PET-OMat-S (machine-learned potential) predicts that LiAgAlInS4 in I-4 has a volume per atom of 22 Å³ per atom. rev-vdW-DF2 gives NbMoS4 in P2/m a volume per atom of 19 Å³ per atom. PBEsol gives YTaO4 (yttrium tantalate) in P-4m2 a volume per atom of 11 Å³ per atom. Measurements on YTaO4 (P2/c) find a volume of 12.21 Å³/atom (diffraction). SevenNet-l3i5 (machine-learned potential) predicts that ZrNb3Si2 in Fmm2 ((010) biaxial strain, ε = -1%) has a volume per atom of 17 Å³ per atom. EAM (force field) gives Fe5Co2 in C2/m (+3% [010] uniaxial strain) a volume per atom of 12 Å³ per atom. PBEsol gives WMoRuCo5 in C2 a volume per atom of 12 Å³ per atom. optB88-vdW gives CaMgGa2Al in I-4m2 a volume per atom of 21 Å³ per atom. PBEsol predicts that La3Ru2Zn4 in C2/m has a volume per atom of 21 Å³ per atom. PBEsol gives Hf2Ti2Al3 in P6/mmm (+3% [1-100] uniaxial strain) a volume per atom of 18 Å³ per atom. r²SCAN gives GaVO4 (gallium vanadate) in Pnc2 a volume per atom of 10 Å³ per atom. PBEsol predicts that SrCaMg4Al4N8 in P1 has a volume per atom of 12 Å³ per atom. r²SCAN gives Rb4O8ICl3 in Imm2 (-1% uniaxial strain along [010]) a volume per atom of 20 Å³ per atom. r²SCAN predicts that Ag2HgSiS3Te in Cm ((010) biaxial strain, ε = +1%) has a volume per atom of 25 Å³ per atom. HSE06 predicts that Cd3Be2STe4 in Cm has a volume per atom of 28 Å³ per atom. SevenNet-0 (machine-learned potential) predicts that Ge5Si8C in R3m has a volume per atom of 20 Å³ per atom. PET-OMat-S (machine-learned potential) gives CuAuSn8 in C222 a volume per atom of 26 Å³ per atom.